Computed values

Compound, Symmetry, System, lab value, Functional, Result
TiTaWAl, F-43m, -, -, r2SCAN, lattice constant a 6.396 Å; density 11.16 g/cm³; mean distance to the nearest neighbour 2.770 Å
trigonal gallium aluminum phosphide GaAl2P3, P3m1, +2% [0001] uniaxial strain, -, PBEsol, lattice constant a 3.846 Å; lattice constant c 9.644 Å; density 2.911 g/cm³; mean distance to the nearest neighbour 2.368 Å; shortest distance from Ga to its first shell of neighbours 2.367 Å; longest distance from Ga to its first shell of neighbours 2.384 Å
rhombohedral In5N3P2, R3m, -, -, r2SCAN, lattice constant a 3.767 Å; lattice constant c 47.02 Å; density 5.844 g/cm³; mean distance to the nearest neighbour 2.261 Å
monoclinic rubidium thallium indium bromide Rb2TlInBr4, P2/m, -, -, r2SCAN, lattice constant a 8.310 Å; lattice constant b 4.814 Å; lattice constant c 8.335 Å; density 4.279 g/cm³; mean distance to the nearest neighbour 3.380 Å; β of the conventional cell 109.5 °
CuZnSn2Sb4, I-4, at 4.5 GPa, -, r2SCAN, lattice constant a 6.066 Å; lattice constant c 12.30 Å; density 6.262 g/cm³; mean distance to the nearest neighbour 2.555 Å; mean distance from the Cu site to its 4 nearest neighbours 2.464 Å
monoclinic Rb2HfCl2I4, C2/m, -1% [100] uniaxial strain, -, HSE06, lattice constant a 13.05 Å; lattice constant b 8.291 Å; lattice constant c 6.860 Å; density 4.236 g/cm³; mean distance to the nearest neighbour 2.865 Å; shortest distance from Cl to its first shell of neighbours 2.426 Å
TiPdGe, P-62m, -, "a = 6.603, c = 3.7 Å (X-ray diffraction)", PBEsol, lattice constant a 6.553 Å; lattice constant c 3.687 Å; density 8.244 g/cm³; mean distance to the nearest neighbour 2.549 Å
orthorhombic HfZrCN, Pmma, -, -, r2SCAN, lattice constant a 5.458 Å; lattice constant b 3.230 Å; lattice constant c 5.573 Å; density 9.995 g/cm³; mean distance to the nearest neighbour 2.304 Å
3R-MoSe2, -, (0001) in-plane biaxial strain of -1.2%, "unstrained MoSe2 (3R, R3m): a = 3.292, c = 19.392 Å; unstrained MoSe2 (hexagonal, P63/mmc): density 6.9806 g/cm³ (single crystal)", r²SCAN+D3(BJ), lattice constant a 3.266 Å; lattice constant c 19.59 Å; density 6.989 g/cm³; mean distance to the nearest neighbour 2.518 Å; shortest distance from Mo to its first shell of neighbours 2.518 Å; longest distance from Mo to its first shell of neighbours 2.519 Å
orthorhombic intermetallic HfCoZn, Cmcm, -0.75% [100] uniaxial strain, -, r2SCAN, lattice constant a 3.954 Å; lattice constant b 8.903 Å; lattice constant c 5.037 Å; density 11.34 g/cm³; mean distance to the nearest neighbour 2.541 Å; shortest distance from Zn to its first shell of neighbours 2.497 Å
C11b MoGe2, -, -, "a = 3.313, c = 8.195 Å (β, X-ray diffraction), density 8.91 g/cm³ (β, MoSi2 type, X-ray)", r2SCAN, lattice constant a 3.319 Å; lattice constant c 8.190 Å; density 8.877 g/cm³; mean distance to the nearest neighbour 2.663 Å
10H-ZnS, -, (0001) in-plane biaxial strain of -1.6%, "unstrained ZnS (phase not stated): density 4 g/cm³; unstrained ZnS (wurtzite 10H, P63mc): a = 3.824, c = 31.2 Å", r2SCAN, lattice constant a 3.749 Å; lattice constant c 31.45 Å; density 4.227 g/cm³; mean distance to the nearest neighbour 2.314 Å; shortest distance from S to its first shell of neighbours 2.313 Å; longest distance from S to its first shell of neighbours 2.330 Å